{"formula": "tetragonal CoFePdNi5", "sg": "P4/mmm", "xc": "AM05", "DOS within ~0.2 eV of EF [states/eV per atom]": 1.331, "electron spin polarization in an energy window around EF [%]": -77.83, "largest atomic spin magnetic moment [Bohr magnetons]": 2.925}
{"formula": "monoclinic Ru2PtIrSi4", "sg": "Pm", "xc": "r2SCAN meta-GGA", "DOS within ~0.2 eV of EF [states/eV per atom]": 0.222}
{"formula": "monoclinic CoPdGe2", "sg": "P2_1", "case": "(001) in-plane biaxial strain of -3%", "xc": "DFT (PBE)", "DOS within ~0.2 eV of EF [states/eV per atom]": 0.512}
{"formula": "cubic Mg7Zr", "sg": "Fm-3m", "xc": "DFT (PBE)", "remark": "doubtful", "DOS within ~0.2 eV of EF [states/eV per atom]": 0.940}
{"formula": "WMoO2S2", "sg": "P-6m2", "case": "at 4 GPa", "xc": "rSCAN", "DOS within ~0.2 eV of EF [states/eV per atom]": 0.113}
{"formula": "Al", "xc": "DFT (PBEsol)", "DOS within ~0.2 eV of EF [states/eV per atom]": 0.390, "Fermi velocity averaged over the Fermi surface [10⁵ m/s]": 15.02, "ħω_p (directional average) [eV]": 12.48, "direction-averaged ρλ [10⁻¹⁶ Ω m²]": 5.002, "experiment": "plasma energy = 14.76 eV (Drude parameter), product of resistivity and mean free path = 7.6 10⁻¹⁶ Ω m² (single crystal, by Fuchs' model, residual resistivity against thickness)"}
{"formula": "rock-salt ZrN", "sg": "Fm-3m", "case": "+3% strain along [111], no Poisson relaxation", "xc": "WC", "DOS within ~0.2 eV of EF [states/eV per atom]": 0.335, "Fermi velocity averaged over the Fermi surface [10⁵ m/s]": 9.883}
{"formula": "monoclinic HfPtTe4", "sg": "P2/m", "xc": "r2SCAN+D3(BJ)", "DOS within ~0.2 eV of EF [states/eV per atom]": 0.253}
{"formula": "monoclinic Ni3Cu3InBi", "sg": "Pm", "case": "under biaxial strain of +1% in the (001) plane, other dimensions fixed", "xc": "DFT-LDA", "DOS within ~0.2 eV of EF [states/eV per atom]": 0.543, "energy difference ΔE with respect to the unstrained lattice [meV per atom]": 2.728, "average in-plane stress (tensile positive) [GPa]": 3.136}
{"formula": "cubic ErNi4Ag", "sg": "F-43m", "case": "under biaxial strain of -1.5% in the (001) plane, other dimensions fixed", "xc": "DFT (PBEsol)", "remark": "doubtful", "DOS within ~0.2 eV of EF [states/eV per atom]": 1.998, "electron spin polarization in an energy window around EF [%]": -53.49, "energy difference ΔE with respect to the unstrained lattice [meV per atom]": -34.61}
{"formula": "Ir", "xc": "DFT (PBEsol)", "DOS within ~0.2 eV of EF [states/eV per atom]": 0.941, "Fermi velocity averaged over the Fermi surface [10⁵ m/s]": 7.737}
{"formula": "Zn2Ge", "sg": "Fd-3m", "xc": "DFT (PBEsol)", "DOS within ~0.2 eV of EF [states/eV per atom]": 0.352}
{"formula": "Ag3Au3Sb2", "sg": "R3m", "case": "at 8 GPa", "xc": "r2SCAN+D4", "DOS within ~0.2 eV of EF [states/eV per atom]": 0.354}
{"formula": "tetragonal SrCoNO2", "sg": "P4/mmm", "xc": "DFT (PBEsol)", "DOS within ~0.2 eV of EF [states/eV per atom]": 0.744}
{"formula": "Ti4WC5", "sg": "R-3m", "case": "+1.6% biaxial strain in the (0001) plane, other dimensions held", "xc": "DFT-LDA", "DOS within ~0.2 eV of EF [states/eV per atom]": 0.276}
{"formula": "hexagonal CuNi", "sg": "P-6m2", "case": "constrained to the PdNi lattice", "xc": "DFT-LDA", "remark": "doubtful", "DOS within ~0.2 eV of EF [states/eV per atom]": 1.034, "electron spin polarization in an energy window around EF [%]": -24.42}
{"formula": "tetragonal TiF", "sg": "P4_2/mmc", "case": "under 10 GPa pressure", "xc": "DFT (PBEsol)", "DOS within ~0.2 eV of EF [states/eV per atom]": 1.010, "Fermi velocity averaged over the Fermi surface [10⁵ m/s]": 2.680}
{"formula": "cubic ordered Mn3Al0.5Ga0.5C", "sg": "Fm-3m", "case": "antiferromagnetic order between adjacent (111) planes", "xc": "r2SCAN meta-GGA", "DOS within ~0.2 eV of EF [states/eV per atom]": 0.856, "largest atomic spin magnetic moment [Bohr magnetons]": 2.577}
{"formula": "rhombohedral CoFe", "sg": "R-3m", "xc": "DFT-LDA", "DOS within ~0.2 eV of EF [states/eV per atom]": 1.554, "Fermi velocity averaged over the Fermi surface [10⁵ m/s]": 3.447, "largest atomic spin magnetic moment [Bohr magnetons]": 0.000, "experiment": "CoFe (ordered CsCl type, Pm-3m): ordered moment = 3.05 μB (for Fe, approximate)"}
{"formula": "ReNi4", "sg": "I4/m", "xc": "DFT (PBEsol)", "remark": "doubtful", "DOS within ~0.2 eV of EF [states/eV per atom]": 0.596}
{"formula": "monoclinic ordered W0.25Mo0.75", "sg": "P2/m", "xc": "BLYP", "DOS within ~0.2 eV of EF [states/eV per atom]": 0.626}
{"formula": "nickeline (NiAs)", "sg": "P63/mmc", "xc": "DFT-LDA", "DOS within ~0.2 eV of EF [states/eV per atom]": 0.567}
{"formula": "bcc Fe", "xc": "r2SCAN meta-GGA", "DOS within ~0.2 eV of EF [states/eV per atom]": 0.750, "Fermi velocity averaged over the Fermi surface [10⁵ m/s]": 4.449, "electron spin polarization in an energy window around EF [%]": -67.71, "Voigt–Reuss–Hill shear modulus [GPa]": 65.03, "isotropic Young's modulus in the Voigt–Reuss–Hill (VRH) scheme [GPa]": 172.8, "C11 [GPa]": 216.0, "experiment": "shear modulus = 81.6 GPa (bcc), Young's modulus = 206 GPa (commercially pure), C11 = 237 GPa (α, single crystal)"}
{"formula": "HfZrCN", "sg": "P2/m", "xc": "optB86b-vdW", "DOS within ~0.2 eV of EF [states/eV per atom]": 0.256}
{"formula": "bcc In", "xc": "DFT (PBEsol)", "DOS within ~0.2 eV of EF [states/eV per atom]": 0.464, "Fermi velocity averaged over the Fermi surface [10⁵ m/s]": 15.00}
{"formula": "NiMg", "sg": "Pm-3m", "xc": "DFT (PBEsol)", "DOS within ~0.2 eV of EF [states/eV per atom]": 0.584}
{"formula": "TiN", "xc": "DFT-LDA", "DOS within ~0.2 eV of EF [states/eV per atom]": 0.394, "Fermi velocity averaged over the Fermi surface [10⁵ m/s]": 7.445, "Voigt–Reuss–Hill shear modulus [GPa]": 207.2, "isotropic Young's modulus in the Voigt–Reuss–Hill (VRH) scheme [GPa]": 512.3, "C11 [GPa]": 692.2, "C12 [GPa]": 139.4, "experiment": "shear modulus = 173 GPa (Brillouin scattering), Young's modulus = 350 GPa, C11 = 625 GPa (cubic), C12 = 165 GPa (cubic)"}
{"formula": "cubic Nb6PtAu", "sg": "Pm-3", "case": "(001) in-plane biaxial strain of -0.8%", "xc": "DFT (PBE)", "DOS within ~0.2 eV of EF [states/eV per atom]": 1.214, "energy difference ΔE with respect to the unstrained lattice [meV per atom]": 3.375, "average in-plane stress (tensile positive) [GPa]": -3.468}
{"formula": "rhombohedral ordered Ge0.125Si0.875", "sg": "R3", "case": "shear strain of +3.38% between the [1-100] and [0001] directions", "xc": "DFT (PBEsol)", "DOS within ~0.2 eV of EF [states/eV per atom]": 0.131, "energy difference ΔE with respect to the unstrained lattice [meV per atom]": 3.996, "τ_shear [GPa]": 2.029}
{"formula": "CoPt2NiSi4", "sg": "Pm", "case": "-3% biaxial strain in the (010) plane", "xc": "rev-vdW-DF2", "remark": "doubtful: the average over energy may be far from the value at the Fermi level itself, and can even change the other way", "DOS within ~0.2 eV of EF [states/eV per atom]": 0.288}
{"formula": "orthorhombic Ni3Pd3Sn2", "sg": "Pmm2", "case": "constrained to the Ni3Cu3Sn2 lattice", "xc": "optB88-vdW", "DOS within ~0.2 eV of EF [states/eV per atom]": 0.507}
{"formula": "tetragonal TlAlSSe", "sg": "P4/mmm", "xc": "DFT (PBEsol)", "DOS within ~0.2 eV of EF [states/eV per atom]": 0.430, "Fermi velocity averaged over the Fermi surface [10⁵ m/s]": 8.135}